First-principles data

| Formula | Space group | Theory | Volume [Å³/atom] | measured |
|---|---|---|---|---|
| rhombohedral PbPtF$_6$ | R$\bar{3}$, No. 148 | r²SCAN+rVV10 | 13 | - |
| α-BeI2 | Ibam | r²SCAN+rVV10 | 34 | volume = 34.29 Å³/atom (diffraction) |
| antifluorite Ag2Te | Fm-3m | PBE | 25 | Ag2Te (P21/c): volume = 22.56 Å³/atom (297 K, diffraction) |
| zircon-type titanium orthosilicate | - | r²SCAN+U | 10 | - |